Calculated properties

compound; symmetry; case; experimental value; method; remark; average volume per atom [Å3/atom]
Mg₆GeO₈; Fm-3m, #225; -1.6% equibiaxial strain in (001); -; DFT (r2SCAN); -; 9.6
zinc metasilicate; R-3c, #167; -; ZnSiO3 (C2/c): volume = 11.05 Å³/atom (diffraction); MACE-MPA-0 (machine-learned potential); -; 8.7
Bi₁₂HfO₂₀; I23, #197; -; -; DFT (r2SCAN); -; 16.4
MgCdHg₂Se₄; P3m1, #156; P3m1 chemical order, 20% hetero-pairs; -; DFT-PBEsol; -; 28.1
Ni₂CuIn₅; Imm2, #44; pressure: 12 GPa; -; hybrid DFT (HSE06); -; 17.2
tetragonal lithium lutetium fluoride; -; initial structure: C2/c; -; DFT-PBEsol; -; 11.5
FePtPd3Mn3; Pmm2; -; -; DFT (r2SCAN); not the ground state; 14.7
hexagonal Al₄SiC₄; -; -; volume = 11.20 Å³/atom (298 K, diffraction); SevenNet-l3i5 (machine-learned potential); -; 11.4
cadmium oxide; Pm-3m, #221; -; CdO (Fm-3m): volume = 12.94 Å³/atom (diffraction); WC; -; 12.0
TaV₂N₃; R32, #155; -; -; SCAN; -; 9.3
Ni₁₂In₂AlGa; I4/mmm, #139; -; -; PET-OMat-S (machine-learned potential); -; 12.2
La₂Pd₄Pt₂In; C2/m, #12; -; -; DFT (r2SCAN); -; 20.0
C₁₀H₁₂Br₂CuN₄O₂; P-1, #2; pressure: 4 GPa; C10H12Br2CuN4O2 (P-1) at ambient pressure: volume = 10.84 Å³/atom (123 K, diffraction); rVV10; -; 9.1
MgMoN₂; P6₃/mmc, #194; +0.5% [11-20] uniaxial strain; unstrained MgMoN2 (P63/mmc): volume = 9.68 Å³/atom (298 K, diffraction); hybrid DFT (HSE06); -; 9.5
SrPtGa₆; P4/mmm, #123; -; -; optB88-vdW; -; 20.5
AgCu₃Al₆; P3m1, #156; -; -; HSEsol; -; 15.2
PbCd₄Te₅; R3m, #160; -; -; PET-OMat-S (machine-learned potential); -; 38.6
Ag₂Cu₅; I4/mmm, #139; initial space group: Immm; -; DFT (r2SCAN); -; 13.1
Sn₄PtS₁₀; C2/m, #12; -; -; rev-vdW-DF2; -; 22.2
Re₂MoTe₆; C2/m, #12; pressure: 4 GPa; -; r²SCAN+rVV10; -; 23.2
Cr2PdTe6; P-31m; at 4 GPa; -; PET-OMat-S (machine-learned potential); -; 23.8
L12 ZrPt₃; -; -; volume = 15.88 Å³/atom (diffraction); DFT (r2SCAN); -; 16.3
Zn₃CuSe₄; P-43m, #215; -; -; DFT (LDA); -; 20.9
CsHgAlF₆; P312, #149; -; -; hybrid DFT (HSE06); -; 19.4
BaPd2S4; P21/m; +0.8% biaxial strain in the (001) plane; -; DFT (r2SCAN); -; 22.6
LiTl₂CoF₆; C2/c, #15; -; -; PBE+U; -; 15.1
SnGe₂SiS₈; P-4, #81; -; -; DFT (r2SCAN); -; 24.8
Ba2FeTaO6; Fm-3m; spins parallel; -; WC; -; 13.3
Cs₂Rb₂Mg₄Sb₃As; I4mm, #107; -; -; PET-OMAD-S (machine-learned potential); -; 33.0
AgAuGa₂Se₄; Fmm2, #42; -; -; PET-MAD-S 1.6 (machine-learned potential); -; 24.6
germanium-III; -; -0.5% equibiaxial strain in (001); unstrained Ge (P43212): volume = 20.45 Å³/atom (diffraction); Tersoff (force field); -; 21.7
Ti5Mo4Co; P4/mmm; -; -; EAM (force field); -; 16.1